Computed values

[MACE-MPA-0 (machine-learned potential)] Fe2Ni (space group Immm): K_0 = 145 GPa [measured: Fe2Ni (alloy, Fm-3m): bulk modulus 101.6 GPa (298 K, adiabatic)]
[rev-vdW-DF2] InGaSSe (space group P63mc): harmonic average of the effective mass of holes over crystal directions = 0.259 mₑ
[MS2] orthorhombic YSeCl (space group Pmmn): calculated direct band gap = 2.702 eV
[HSE12] monoclinic Cu2CdGeS2Se2 (space group C2): calculated direct band gap = 1.652 eV
[DFT-PBEsol] rhombohedral Fe3Cu4 (space group R3), ε_biax = +4.5% in the (10-10) plane: electronic density of states near the Fermi level (within about 0.2 eV) = 0.868 states/eV per atom, spin polarisation in the vicinity of the Fermi level = -56.86 %, largest on-site spin moment = 2.479 μ_B, average in-plane stress (tensile positive) = 11.13 GPa
[rev-vdW-DF2] Mo2SnSe6 (space group Cm): heat of formation = -0.40 eV atom⁻¹
[TM] tetragonal barium chromate(VI) (space group I41/a), uniaxial strain ∥ [100]: -1% (remark: doubtful): harmonic average of the effective mass of holes over crystal directions = 2.470 mₑ
[rVV10] C4H9NO4Se (space group Pc), +0.8% biaxial strain in the (001) plane (remark: doubtful): electron band mass = 2.71 mₑ
[DFT-HSE06] tetragonal MoRu5CoAl5 (space group I-4m2) (remark: doubtful: it includes the strain energy of another functional's geometry): heat of formation = -0.73 eV atom⁻¹
[DFT (LDA)] tetragonal ordered KBr0.5I0.5 (space group P4/mmm): cell volume per atom = 36.5 Å³ per atom
[DFT-r2SCAN] cubic Hf4GaSe8 (space group F-43m): heat of formation = -1.33 eV atom⁻¹
[PET-OMat-S (machine-learned potential)] cubic NiIn4 (space group Im-3m): lowest Γ-point phonon frequency excluding acoustic modes (imaginary reported as negative) = -43.81 cm⁻¹
[DFT-r2SCAN] ZrNbSi (space group P-62m): cell volume per atom = 18.1 Å³ per atom
[DFT-HSE06] tetragonal CuPS3 (space group P42/mnm), at 3 GPa: cell volume per atom = 19.7 Å³ per atom
[MACE-MPA-0 (machine-learned potential)] orthorhombic Cd2CuHgTe4 (space group Pmm2): K_0 = 38 GPa
[DFT-r2SCAN] triclinic AgAlFBr3 (space group P1): electron band mass = 0.42 mₑ
[DFT-PBEsol] BaMoW2Se3 (space group P21/m): electronic density of states near the Fermi level (within about 0.4 eV) = 0.407 states/eV per atom
[DFT-r2SCAN] orthorhombic MgCd3SeTe3 (space group Amm2): calculated E_g = 1.17 eV
[DFT-PBEsol] BaCaBiBr (space group R-3m), -4.5% uniaxial strain along [1-100]: harmonic average of the effective mass of holes over crystal directions = 1.081 mₑ, E_strained − E_unstrained = 6.908 meV per atom, uniaxial stress σ (positive in tension) = -1.206 GPa
[DFT-PBEsol] monoclinic IrSbP (space group P21/c), ε_biax = +0.8% in the (001) plane: electron band mass = 0.49 mₑ
[DFT (LDA)] cubic SnHg3S4 (space group P-43m), ε_biax = -1% in the (001) plane (remark: doubtful: the gap is so narrow that the bands may be inverted): electron band mass = 0.28 mₑ
[DFT-HSE06] 4H-zinc(II) sulfide: calculated E_g = 3.32 eV [measured: band gap 3.85 eV (4H)]
[DFT-r2SCAN] orthorhombic MoNiAg2Al6 (space group Amm2): calculated E_g = 0.00 eV
[HISS] triclinic CrPtF6 (space group P-1), spin-paired calculation (remark: doubtful: it includes the strain energy of another functional's geometry): ΔE vs. ferromagnetic start = 2933 meV per Cr atom